Simulation summary

When the (100) facet of monoclinic B$_{3}$N$_{2}$As (No. 12) (5.4 Å thin film) is calculated with DFT (LDA), the calculated band gap is 0.00 eV.
We ran DFT-PBE on orthorhombic Cs$_{2}$Se$_{3}$ (No. 36) and found that its calculated band gap is 0.76 eV.
When orthorhombic MoHfO$_{5}$ (No. 26) is calculated with DFT-r2SCAN, the calculated band gap is 0.93 eV.
When the (010) facet of orthorhombic ZnMgO$_{2}$ (No. 26) (16.8 Å thin film) is calculated with HSE06@PBE, the calculated band gap is 3.44 eV. Experiment gives Mg0.5Zn0.5O (alloy) a band gap of 4.5 eV (film).
When ordered GaAl₀.₅In₀.₅O₃ (R3) is calculated with HSE06@PBE, the calculated band gap is 4.00 eV.
When hexagonal WV$_{2}$C$_{3}$ (No. 190) is calculated with DFT-r2SCAN, the calculated band gap is 0.00 eV.
When the (11$\bar{2}$0) facet of trigonal Al$_{2}$GaP$_{3}$ (No. 156) (3.9 Å thin film) is calculated with DFT-PBEsol, the calculated band gap is 2.03 eV.
When monoclinic SnSiO$_{4}$ (No. 4) is calculated with DFT-PBE, the calculated band gap is 3.00 eV.
When the (001) facet of Si (H-capped slab of thickness 13.7 Å) is calculated with HSE06@PBE, the calculated band gap is 1.65 eV. Measurements on bulk Si (diamond, Fd-3m) find a band gap of 1.11 eV (298 K).
When a sheet of rhombohedral Bi2Se3 (R-3m) (3 layers) is calculated with DFT-HSE06, the calculated band gap is 0.79 eV. In experiments on Bi2Se3 (tetradymite-type, 6 quintuple layers, R-3m), the optical gap is 0.5 eV (few layers, film, 6 layers, optical absorption).
When monoclinic InBiSe$_{3}$ (No. 12) is calculated with r2SCAN+D3(BJ), the calculated band gap is 0.63 eV. As measured, InBiSe3 (alloy, R-3m) has a band gap of 0.85 eV (film, optical).
We ran LDA (VWN) on a freestanding sheet of trigonal TiPI (No. 156) (layer count 1) and found that its calculated band gap is 0.78 eV.
We ran HSE06@PBE on the (100) facet of BCT-ZnO (8.3 Å thin film) (remark: doubtful: differences from other cells or methods may come from unequal k-meshes, smearings or other settings) and found that its calculated band gap is 2.89 eV. In experiments on bulk ZnO (P63mc), the band gap is 3.2 eV (300 K).
When a sheet of Tl2O (R-3m) (1 layer) is calculated with DFT (LDA), the calculated band gap is 0.78 eV.
We ran DFT-r2SCAN on orthorhombic Zr$_{2}$HfGeO$_{8}$ (No. 47) and found that its calculated band gap is 1.98 eV.
We ran HSE06@PBE on the (100) facet of tetragonal GaInAg$_{2}$Se$_{4}$ (No. 82) (12.0 Å thin film) and found that its calculated band gap is 1.31 eV. In experiments on bulk AgGa0.5In0.5Se2 (alloy, I-42d), the band gap is 1.4 eV (optical transmission edge).